First-principles data

PBE+U gives rhombohedral Ca₇FePt₂O₁₂ (R32, no. 155) a cell volume per atom of 13 Å³/atom.
DFT (PBE) predicts that tetragonal HfO₂ (hafnium dioxide) (P4₂/nmc, no. 137) ((001)-plane biaxial strain: +0.75%) has a cell volume per atom of 11 Å³/atom. When unstrained HfO2 (P21/c) is measured, the volume is 11.53 Å³/atom (diffraction).